DFT results

According to r2SCAN, La3B2C2N2 (C2/m) has a density of states within about 0.2 eV of the Fermi level of 0.223 states/eV per atom.
At the EAM (force field) level, FeCoPt (P63/mmc) shows a bulk modulus of 229 GPa.
At the r2SCAN level, wurtzite Si0.5Ge0.5 shows a volume of 21.3 Å³ per atom.
At the HSE06 level, Mn2Fe3AlS8 (R-3m) shows an energy of formation of -0.88 eV per atom.
At the r²SCAN+rVV10 level, FeCo4Pt (P6/mmm) (remark: doubtful: the average over energy may be far from the value at the Fermi level itself, and can even change the other way) shows a density of states within about 0.2 eV of the Fermi level of 0.695 states/eV per atom.
According to LDA, Ta2FeZn (P4/mmm) has an elastic constant C13 of 174.2 GPa, an elastic constant C33 of 292.1 GPa, an elastic constant C44 of 119.8 GPa, a Poisson's ratio (Hill average) of 0.324, a longitudinal speed of sound in a polycrystal of 4.947 km/s and a transverse speed of sound in a polycrystal of 2.523 km/s.
At the PBEsol level, CoAs2O6 (P-31m) shows an elastic constant C44 of 58.21 GPa, a largest spin moment on one atom of 2.611 μB, a Poisson's ratio (Hill average) of 0.301, a longitudinal speed of sound in a polycrystal of 6.931 km/s, a transverse speed of sound in a polycrystal of 3.694 km/s and an elastic Debye temperature of 573.0 K. In the lab, it shows an ordered moment of 2.66 μB (for Co, low-temperature neutron powder diffraction).
At the r2SCAN level, Cs3KAg2Sb2 (Pm) shows a calculated smallest direct gap of 1.381 eV.